First-principles data

Ga<sub>3</sub>AlPAs<sub>3</sub> (No. 160), (0001) plane strained biaxially by -1%
functional: PBEsol
harmonic mean of the directional hole effective masses: 0.147 m_e
E<sub>strain</sub>: 2.453 meV/atom
average in-plane stress (tensile positive): -1.726 GPa

Nb<sub>2</sub>AsP<sub>3</sub> (No. 8), -2.25% uniaxial strain parallel to [001]
functional: PBEsol
E<sub>strain</sub>: 6.552 meV/atom
σ (uniaxial, tension positive): -5.637 GPa

cubic rubidium tribromoplumbate, at the lattice parameters of CsPbBr<sub>3</sub>
functional: PBEsol
B<sub>0</sub>: 21 GPa

thallium phosphide, two-dimensional (2D) nanosheet
functional: PBE
calculated energy band gap: 0.00 eV

PtNiAl3 (P3m1), -0.5% biaxial strain in the (11-20) plane
functional: optB88-vdW
average DOS within approximately ±0.2 eV of the Fermi level: 0.208 states/eV per atom

Ta<sub>2</sub>I<sub>2</sub>F<sub>11</sub> (No. 5)
functional: LDA
average DOS within approximately ±0.4 eV of the Fermi level: 0.162 states/eV per atom

Bi<sub>2</sub>Sb<sub>2</sub>SeTe<sub>5</sub> (No. 8)
functional: LDA
mean atomic volume: 31.3 Å³/atom

β-quartz silicon(IV) oxide
functional: SevenNet-0 (machine-learned potential)
formation energy: -2.83 eV/atom
lab value: SiO2 (crII): formation enthalpy = -910.7 kJ/mol (298.15 K)

lithium tantalum niobium oxide (Li<sub>2</sub>TaNbO<sub>6</sub>) (No. 146), (0001) plane strained biaxially by -1.5%
functional: PET-OMat-S+D3(BJ) (machine-learned potential)
E<sub>strain</sub>: 4.992 meV/atom
average in-plane stress (tensile positive): -4.765 GPa

CrMoN2 (P3m1), +2.25% shear strain between [11-20] and [0001]
functional: PBE
remark: doubtful
mean distance to the closest neighbouring atom: 2.066 Å
smallest first-neighbour distance of nitrogen: 2.021 Å
maximum distance from N to its first-shell neighbors: 2.233 Å

intermetallic Fe<sub>3</sub>Pt<sub>2</sub>Mn (No. 123)
functional: PBEsol
remark: doubtful
average DOS within approximately ±0.2 eV of the Fermi level: 0.830 states/eV per atom
spin polarization around the Fermi energy: 23.30 %

sinoite (disilicon dinitride oxide), (001) plane strained biaxially by +3%
functional: PBEsol
maximum distance from Si to its first-shell neighbors: 1.760 Å
relative change in the (001) interplanar spacing: -1.119 %

GeSiO4 (C2), +2.4% uniaxial strain along [100], other dimensions held
functional: PBE
electron effective mass: 0.66 m_e

LiIrF6 (R-3)
functional: PBE
total magnetic moment per atom: 0.25 Bohr magnetons per atom

Ge<sub>4</sub>WPbO<sub>8</sub> (No. 10)
functional: RPBE
average DOS within approximately ±0.4 eV of the Fermi level: 0.167 states/eV per atom

Ga<sub>8</sub>P<sub>3</sub>NAs<sub>4</sub> (No. 160)
functional: r²SCAN
remark: doubtful
polycrystalline shear modulus in the Voigt-Reuss-Hill approximation: 50.99 GPa
isotropic Young's modulus in the Voigt–Reuss–Hill (VRH) scheme: 127.1 GPa
C<sub>11</sub>: 156.8 GPa
C<sub>12</sub>: 53.33 GPa
C<sub>13</sub>: 38.20 GPa
C<sub>33</sub>: 178.2 GPa

CsLuC<sub>2</sub>O<sub>6</sub> (No. 15), -1% uniaxial strain parallel to [100]
functional: PBEsol
remark: doubtful
harmonic mean of the directional hole effective masses: 2.582 m_e

scandium silver selenide (ScAgSe<sub>2</sub>) (No. 160)
functional: PBEsol
formation energy: -1.08 eV/atom

Bi2S3, sheet, -2% biaxial strain in its plane
functional: GLLB-SC
harmonic mean of the directional hole effective masses: 0.570 m_e

SiSn (No. 186)
functional: GFN1-xTB (tight binding)
energy relative to the Pmma phase: 543.8 meV/atom

wurtzite indium monoantimonide, starting prototype: wurtzite
functional: PBE+D4
remark: doubtful
C<sub>44</sub>: 15.09 GPa
ν (Hill average): 0.312
H<sub>V</sub> (empirical estimate): 2.722 GPa
polycrystalline longitudinal sound velocity: 3.430 km/s
shear sound speed (polycrystalline): 1.791 km/s
Θ<sub>D</sub> (elastic): 182.5 K
lab value: InSb (F-43m): Poisson's ratio = 0.298 (isotropic average of measured elastic constants), longitudinal speed of sound = 3.66 km/s (298 K), transverse speed of sound = 1.91 km/s (293 K), Debye temperature = 202 K; InSb (zincblende, F-43m): Knoop hardness = 223 kgf/mm² (300 K)

Ta2WCN2 (Amm2, orthorhombic)
functional: LDA
mass density: 14.72 g/cm^3
mean distance to the closest neighbouring atom: 2.043 Å
cell length a: 2.860 Å
cell length b: 9.048 Å
unit-cell edge length c: 5.107 Å
average distance from the W site to its 3 nearest neighbors: 1.992 Å

vanadium manganese aluminum carbide (VMnAlC) (No. 156), P3m1 chemical order, 33% hetero-pairs
functional: PBE
formation energy: -0.35 eV/atom

gallium aluminum arsenide (GaAl<sub>3</sub>As<sub>4</sub>) (No. 9)
functional: LDA
remark: doubtful: it includes the strain energy of another functional's geometry
energy per atom referenced to the Cm-ordered phase with 42% unlike pairs: 0.011 meV/atom

ReSeO6 (P6/mmm)
functional: LDA
cell length a: 7.184 Å
unit-cell edge length c: 7.503 Å
mass density: 5.366 g/cm^3
mean distance to the closest neighbouring atom: 1.857 Å
smallest first-neighbour distance of oxygen: 1.824 Å
maximum distance from O to its first-shell neighbors: 1.927 Å

intermetallic HfMgZn<sub>4</sub> (No. 51), (001) plane strained biaxially by -0.75%
functional: PBE
mean atomic volume: 16.4 Å³/atom

ZrTaNb4N6 (P3m1), +1.5% biaxial strain in the (0001) plane, other dimensions held
functional: PBEsol
mean distance to the closest neighbouring atom: 2.211 Å
smallest first-neighbour distance of niobium: 2.186 Å
maximum distance from Nb to its first-shell neighbors: 2.241 Å

lead bismuth zirconium oxide (PbBi<sub>2</sub>ZrO<sub>6</sub>) (No. 25)
functional: HSE06
calculated energy band gap: 2.06 eV

SnSSe, two-dimensional (2D) nanosheet, biaxially strained in plane by -1.2%
functional: rev-vdW-DF2
calculated direct gap E<sub>g</sub>,dir: 1.304 eV

zirconium titanate (No. 115)
functional: rSCAN
calculated energy band gap: 2.76 eV
lab value: ZrTiO4 (alloy, Pbcn): band gap = 3.65 eV (diffuse reflectance at room temperature)

BaMgHfZrO<sub>6</sub> (No. 47)
functional: BLYP
calculated direct gap E<sub>g</sub>,dir: 2.199 eV

gallium aluminum antimonide (GaAlSb<sub>2</sub>) (No. 156), (11-20) plane strained biaxially by -1.5%
functional: PBE
remark: doubtful: the gap is so narrow that the bands may be crossed or inverted
calculated energy band gap: 0.05 eV